Calculated properties

crystal & symmetry & case & lab value & theory & remark & result \\
\hline
GeSi₂ & Imm2 & - & - & r2SCAN meta-GGA & - & mean atomic volume 21 Å^3/atom \\
MgZn₂O₃ & P3m1 & - & MgZn2O3 (alloy, P63mc): band gap = 3.99 eV (film, optical transmission) & DFT (PBE) & - & calculated energy band gap 1.3 eV \\
Mo2SSe2Te & P21/m & sheet, 1 layer & - & HSE06@PBE & doubtful & ionization potential (IP) 5.2 eV \\
CdZnO₂ (110) & P4/mmm & film thickness 4.5 Å & - & DFT (PBEsol) & - & density of states within about 0.2 eV of the Fermi energy 0.057 states/eV per atom \\